monoclinic H2 O4 Tb1 Tm1 (space group Pm)
functional: r2SCAN meta-GGA
mean electron mass: 0.48 m_e

tetragonal Au12 Pd3 Zn1 (space group P4/mmm)
functional: r2SCAN meta-GGA
mean interband ε2 from 800 to 2500 nm: 21

cubic Co3 Fe5 (space group Im-3m)
functional: r2SCAN meta-GGA
magnetisation: 2.43 T
spin polarisation at Fermi level: 9 %

KMnCl3 (space group P4/mbm)
functional: r2SCAN+U
quadrupole coupling size (Mn): 8.02 MHz
highest NQR line (Mn): 2.41 MHz

triclinic C10H5ClO3 (space group P-1)
functional: r2SCAN+rVV10
field gradient Vzz (Cl): 35.8 ×10²¹ V/m²
field gradient's asymmetry (Cl): 0.14
quadrupole coupling size (Cl): 70.7 MHz
highest NQR line (Cl): 35.5 MHz

tetragonal Cu2 Li2 N2 Sr1 (space group I4_1/amd)
functional: r2SCAN shifted to the HSE06 gap
refractive index at 589 nm (across c): 3.02
refractive index at 589 nm (along c): 2.71

monoclinic Cl1 Fe1 O2 Sr1 (space group C2/m)
functional: r2SCAN+U
nearest neighbours (Fe–O): 1.89 Å
nearest neighbours (Sr–O): 2.41 Å
nearest neighbours (Sr–Cl): 3.00 Å

orthorhombic Ca2 Ga1 Sn1 (space group Amm2)
functional: r2SCAN meta-GGA
interband ε2 (0.5 eV): 2.6
interband ε2 (0.75 eV): 9.2
interband ε2 (1 eV): 7.1
interband ε2 (1.25 eV): 9.2
interband ε2 (1.5 eV): 15
interband ε2 (2 eV): 19

In2AlAsSe3 (space group Cm)
functional: r2SCAN+rVV10
electrons per atom (filled shells, In 5s): 1.0
band centre from the valence band top (filled shells, In 5s): -6.24 eV
electrons per atom (filled shells, In 5p): 1.6
electrons per atom (filled shells, Al 3p): 1.7
electrons per atom (filled shells, As 4s): 1.5
band centre from the valence band top (filled shells, As 4s): -11.00 eV

orthorhombic F9 Np1 Rb5 (space group Cmc2_1)
functional: r2SCAN+U
site moments (Np): 2.62 μB

orthorhombic P1 Pb1 Rb1 S4 (space group P2_12_12_1)
functional: r2SCAN+rVV10
electron mass (along a): 0.40 m_e
electron mass (along b): 0.97 m_e
electron mass (along c): 34 m_e

Pr2Co2Al (space group C2/c)
functional: r2SCAN meta-GGA
unscreened plasma energy of free electrons: 1.81 eV
least unscreened plasma energy over polarisations: 1.52 eV
lowest plasmon: 12.88 eV
plasmonic quality −ε1/ε2 at 633 nm: 0.11
sunlight absorbed by an opaque piece: 39 %
daylight through a 10 nm film: 19 %

triclinic Nb1 Ta4 Ti2 (space group P-1)
functional: r2SCAN meta-GGA
elastic constant (C11): 260 GPa
elastic constant (C12): 114 GPa
elastic constant (C13): 130 GPa
elastic constant (C22): 243 GPa
elastic constant (C23): 147 GPa
elastic constant (C33): 234 GPa

TiIrPdAl (space group F-43m)
functional: r2SCAN meta-GGA
states at Fermi level with spin-orbit coupling: 0.59 per eV per atom

monoclinic O8 P2 Pu1 Ra1 (space group C2/c)
functional: r2SCAN+U
theoretical least direct gap: 2.06 eV
theoretical band gap with spin-orbit coupling: 2.03 eV

tetragonal Cu3 Ni1 Pd2 (space group P4/mmm)
functional: r2SCAN meta-GGA
plasma frequency: 4.65 eV
rms Fermi velocity: 4.91 ×10⁵ m/s
resistivity times mean free path: 13.6 ×10⁻¹⁶ Ω m²
lowest plasma frequency: 4.46 eV
highest plasma frequency: 4.74 eV
resistivity times mean free path along best axis: 12.8 ×10⁻¹⁶ Ω m²

Al2O3 (space group C2/m)
functional: r2SCAN meta-GGA
energy above hull: 53 meV/atom
cohesive energy: 6.40 eV/atom
density: 3.68 g/cm³
lab value: Al2O3 (corundum, R-3c): density 3.9 g/cm³ (sapphire); Al2O3 (phase not stated): cohesive energy 3076 kJ/mol, or 6.3761 eV per atom (298 K, standard enthalpy of atomisation)

TlLaIn2Cl6 (space group R3)
functional: r2SCAN+rVV10
energy above hull: 89 meV/atom
cohesive energy: 3.69 eV/atom
density: 4.20 g/cm³
formation energy with spin-orbit coupling: -1.696 eV/atom

tetragonal Cl2 Fe2 O4 Sr3 (space group I4/mmm)
functional: r2SCAN+U
largest spin moment within a sphere: 3.40 μB
lab value: ordered moment 2.82 μB (for Fe)

triclinic CuC6O4N8H4 (space group P-1)
functional: r2SCAN+rVV10
mean Bader basin volume (Cu): 9.4 Å³
mean Bader basin volume (C): 8.4 Å³
mean Bader basin volume (O): 15.2 Å³
mean Bader basin volume (N): 12.7 Å³
mean Bader basin volume (H): 5.2 Å³

monoclinic Ca2 In7 Sn2 (space group C2/m)
functional: r2SCAN meta-GGA
permittivity at 633 nm (ε1): -24
permittivity at 633 nm (ε2): 21

Sc5AgGa2 (space group I4/mcm)
functional: r2SCAN meta-GGA
colour CIELAB (L*): 73
colour CIELAB (a*): 7
colour CIELAB (b*): 11
colour CIELAB (C*): 14

La2RhZn7 (space group P-4m2)
functional: r2SCAN meta-GGA
reflectance (450 nm): 56 %
reflectance (550 nm): 58 %
reflectance (633 nm): 65 %
reflectance (650 nm): 66 %

triclinic Cs1 S1 Se1 (space group P-1)
functional: r2SCAN+rVV10
mean Bader basin volume (Cs): 38.6 Å³
mean Bader basin volume (Se): 31.7 Å³
mean Bader basin volume (S): 33.0 Å³

Ti3O5(SO3) (space group P1)
functional: r2SCAN+U
volume: 12.9 Å³/atom

SrCaMgAsP (space group Cmc21)
functional: r2SCAN+rVV10
quadrupole coupling size (Ca): 1.91 MHz
highest NQR line (Ca): 0.405 MHz
field gradient Vzz (Mg): 0.95 ×10²¹ V/m²
field gradient's asymmetry (Mg): 0.49
quadrupole coupling size (Mg): 4.57 MHz
highest NQR line (Mg): 1.31 MHz

monoclinic C4 Sc2 Ta1 W1 (space group P2/m)
functional: r2SCAN meta-GGA
theoretical band gap: 0.00 eV

tetragonal Cs1 F7 Rb2 Si1 (space group P4/mbm)
functional: r2SCAN meta-GGA
mean electron mass: 0.49 m_e

tetragonal Cu1 Ni2 Pt1 (space group I-4m2)
functional: r2SCAN meta-GGA
interband ε2 (0.5 eV): 116
interband ε2 (0.75 eV): 66
interband ε2 (1 eV): 56
interband ε2 (1.25 eV): 37
interband ε2 (1.5 eV): 29
interband ε2 (2 eV): 21

monoclinic Cr1 O6 Ti1 Y1 (space group Cc)
functional: r2SCAN+U
electron mass (at 25° from [101]): 8.2 m_e
electron mass (along b): 16 m_e
electron mass (at 11° from [10−1]): 24 m_e

monoclinic C2 O6 Pu1 Tl1 (space group C2/c)
functional: r2SCAN meta-GGA
energy above hull: 0.0 meV/atom
cohesive energy: 5.74 eV/atom
density: 6.55 g/cm³
formation energy with spin-orbit coupling: -1.945 eV/atom

trigonal Fe1 I6 Np1 (space group P-31m)
functional: r2SCAN+U+rVV10
effective density of valence states at 300 K: 1.5e+20 per cm³
distance to the next valence band of its spin: 0.00 eV
distance to the valence top of the other spin: 0.07 eV